Comparing methods with experiment: band gap

A15 Nb3Ga
- calculated, rVV10: 0.00 eV
- calculated, HSE06: 0.00 eV
- calculated, LDA: 0.00 eV
- calculated, r2SCAN: 0.00 eV
- calculated, HISS: 0.00 eV
- calculated, PBE: 0.00 eV
- calculated, PBEsol: 0.00 eV
- calculated, revPBE: 0.00 eV
- expt.: 0 eV (a metal, no gap)

LaIrGe (I41md)
- calculated, AM05: 0.00 eV
- calculated, r2SCAN: 0.00 eV
- calculated, r2SCAN+rVV10: 0.00 eV
- calculated, vdW-DF-cx: 0.00 eV
- calculated, PBE: 0.00 eV
- calculated, revTPSS: 0.00 eV
- calculated, PBEsol: 0.00 eV
- calculated, HSE06: 0.00 eV
- expt.: 0 eV (tI12 (LaPtSi), a metal, no gap)

WBe22 (Fd-3m)
- calculated, r2SCAN: 0.00 eV
- expt.: 0 eV (cubic, like Be22Re, a metal, no gap)

chalcopyrite CuGaSe2
- calculated, LDA: 0.16 eV
- calculated, r2SCAN: 0.56 eV
- calculated, HSE06, on the r2SCAN structure: 1.31 eV
- calculated, PBE: 0.16 eV
- calculated, r2SCAN+D3: 0.64 eV
- calculated, HISS, on the r2SCAN structure: 1.82 eV
- calculated, PBEsol: 0.11 eV
- calculated, HSEsol: 1.21 eV
- expt.: 1.6 eV
- expt.: 1.7 eV (chalcopyrite, 298 K)
- expt.: 1.63 eV

Bi2Te2Se (R-3m)
- calculated, r2SCAN+D3(BJ): 0.26 eV
- calculated, LDA: 0.00 eV
- calculated, HSE06: 0.38 eV
- calculated, r2SCAN: 0.24 eV
- calculated, LDA (VWN): 0.00 eV
- calculated, GLLB-SC: 0.32 eV
- calculated, rev-vdW-DF2: 0.00 eV
- calculated, PBE: 0.00 eV
- expt.: 0.3 eV
- expt.: 0.28 eV (kawazulite, rhombohedral tetradymite-type, 295 K, infrared transmission)

CaGa2S4 (Fddd)
- calculated, r2SCANh: 3.88 eV
- calculated, r2SCAN: 3.22 eV
- calculated, HSE06: 3.95 eV
- expt.: 4.2 eV (orthorhombic)

La3AsS5Br2 (Cc)
- calculated, HSE06: 3.10 eV
- calculated, r2SCAN+rVV10: 2.46 eV
- expt.: 2.83 eV (monoclinic, Pr3AsS5Cl2 type, powder, 300 K, UV-Vis diffuse reflectance)

wurtzite ZnSe (P63mc)
- calculated, r2SCAN: 1.92 eV
- calculated, PBE0: 2.97 eV
- calculated, LDA: 1.25 eV
- calculated, mBJ: 2.92 eV
- calculated, HSE06: 2.47 eV
- calculated, GW (G0W0@HSE06): 2.88 eV
- calculated, PBEsol: 1.27 eV
- calculated, GW (G0W0@PBEsol): 2.37 eV
- expt.: 2.8 eV (wurtzite)
- expt.: 2.83 eV (wurtzite)
- expt.: 2.87 eV (single crystal, 15 K, optical transmission)
- expt.: 2.79 eV (wurtzite, 300 K, direct)